Relaxed structures from a DFT study of interstitial Co in Ga2O3 (R-3c)

They can include metastable forms and reference structures, such as a clean host or a free molecule. Learned potentials proposed many of the starting structures, and made any amorphous part.

A periodic cell (CoGa32O48, charge +3), relaxed in HSE06:
81
Lattice="-4.9855 -8.6352 0 -9.971 0 0 -4.9855 -2.8784 -8.9624" pbc="T T T"
Ga -9.969 -8.657 -8.682
Ga -12.481 -4.309 -8.682
Ga -7.46 -4.307 -8.682
Ga -14.955 -8.635 -8.453
O -9.157 -7.076 -7.935
O -11.52 -5.802 -7.935
O -9.233 -4.39 -7.933
O -13.941 -10.06 -7.799
O -8.979 -10.074 -7.847
O -16.696 -8.801 -7.798
O -11.672 -8.729 -7.791
O -14.229 -7.043 -7.797
O -6.543 -5.746 -7.793
O -14.202 -4.455 -7.846
O -11.694 -2.794 -7.793
O -6.728 -2.74 -7.846
Ga -12.497 -7.185 -7.027
Ga -7.471 -7.232 -7.027
Ga -9.942 -2.853 -7.028
Ga -4.984 -2.879 -7.044
Ga -9.97 -5.756 -6.836
Ga -17.453 -10.085 -6.412
Ga -12.453 -10.075 -6.412
Ga -14.962 -5.75 -6.412
O -15.706 -10.241 -5.591
O -10.73 -10.223 -5.602
O -13.194 -8.489 -5.591
O -8.227 -8.484 -5.589
O -15.968 -7.185 -5.589
O -13.201 -5.908 -5.589
O -5.726 -4.187 -5.601
O -13.455 -2.868 -5.601
O -8.484 -2.885 -5.587
O -10.795 -7.098 -5.547
O -8.397 -5.804 -5.547
O -10.718 -4.376 -5.548
Ga -9.958 -8.698 -4.803
Ga -14.956 -8.637 -4.772
Ga -12.521 -4.301 -4.802
Ga -7.432 -4.278 -4.802
Co -9.97 -5.758 -4.481
Ga -12.508 -7.239 -4.16
Ga -7.419 -7.215 -4.16
Ga -4.984 -2.879 -4.189
Ga -9.982 -2.819 -4.158
O -11.457 -8.631 -3.374
O -6.485 -8.648 -3.361
O -14.215 -7.329 -3.36
O -9.222 -7.14 -3.414
O -11.543 -5.712 -3.414
O -6.74 -5.608 -3.372
O -9.145 -4.418 -3.414
O -3.972 -4.331 -3.372
O -11.713 -3.033 -3.373
O -6.746 -3.028 -3.371
O -9.21 -1.293 -3.359
O -4.234 -1.275 -3.37
Ga -4.979 -5.766 -2.55
Ga -7.487 -1.441 -2.55
Ga -2.487 -1.431 -2.55
Ga -9.97 -5.76 -2.125
Ga -9.998 -8.663 -1.933
Ga -14.956 -8.637 -1.917
Ga -12.47 -4.284 -1.934
Ga -7.444 -4.331 -1.935
O -8.246 -8.723 -1.169
O -13.398 -5.77 -1.168
O -5.711 -4.473 -1.164
O -8.268 -2.787 -1.17
O -3.244 -2.715 -1.164
O -6 -1.457 -1.162
O -13.212 -8.776 -1.116
O -5.738 -7.061 -1.115
O -10.961 -1.442 -1.114
O -10.707 -7.126 -1.028
O -8.42 -5.714 -1.026
O -10.783 -4.441 -1.027
Ga -4.985 -2.882 -0.508
Ga -12.48 -7.209 -0.28
Ga -7.459 -7.208 -0.279
Ga -9.971 -2.86 -0.279
